Simulation summary

Crystal  Symmetry  experiment  Theory  E_f [eV/atom]
PbGe₂O₆  P321  -  r2SCAN  -1.5
B₃AsSe₂  R3m  -  optB88-vdW  -0.1
NaBiTi2O2F8  C2  -  r2SCANh  -3.2
nickel hydride Ni₄H₃  Cmmm  -  r2SCAN  0.0
MnGeO₄  Cmmm  -  r2SCAN+U  -1.9
MnF₃ (manganic fluoride)  R3̄c  MnF3 (C2/c): formation enthalpy -1071 kJ/mol, or -2.775 eV/atom (298.15 K)  r2SCAN  -2.8
Y-Ag-Zn compound YAg₆Zn₆  Immm  -  r2SCAN  -0.2
barium tantalum niobium oxide BaTa₃Nb₅O₁₄  Pmc2₁  -  r2SCAN  -2.8
Li₂Ti₂NbPd₂AuCdAl₂  Imm2  -  B3LYP  -0.5
Pd-Be compound PdBe₂  Fd3̄m  -  LDA  -0.4
TiMoB₂C  R3m  -  PBEsol  -0.6
gamma′-gallium monoselenide  -  GaSe (P-6m2): formation enthalpy -159 kJ/mol (298 K)  HSE06+D3  -0.7
titanium tin oxide Ti₃SnO₈  Immm  -  r2SCAN+rVV10  -3.0
Gd2CuTiO6  P21/m  -  r2SCAN  -3.1
cesium nickel selenide Cs₂NiSe₁₆  P4₂/nbc  -  r2SCAN+rVV10  -0.3
IrSiTe3  R-3  -  HSE06+D3  -0.3
Bi4Ni2O9  Pna21  -  r2SCAN+U  -1.2
SrGa2O4  P21  -  r2SCAN  -2.5
D022 NbGa₃  -  -  r2SCAN  -0.3
Y-Tc-Ru-Rh compound Y₄Tc₆RuRh  P3̄m1  -  r2SCAN  -0.3
SiS₂ (silicon(IV) sulfide)  P4/nmm  SiS2 (Ibam): formation enthalpy -250.6 kJ/mol, or -0.8658 eV/atom (298 K)  r2SCAN  -0.7
anatase hafnium dioxide  -  HfO2 (phase not stated): formation enthalpy -1113.7 kJ/mol  HSE06  -3.6
Ca₇Pb₆La₂Ge₆Si₃O₃₄  Pm  -  r2SCAN  -2.5
K₈Ba₄Y₄Se₁₁SI₃Br  Pm  -  r2SCAN  -2.0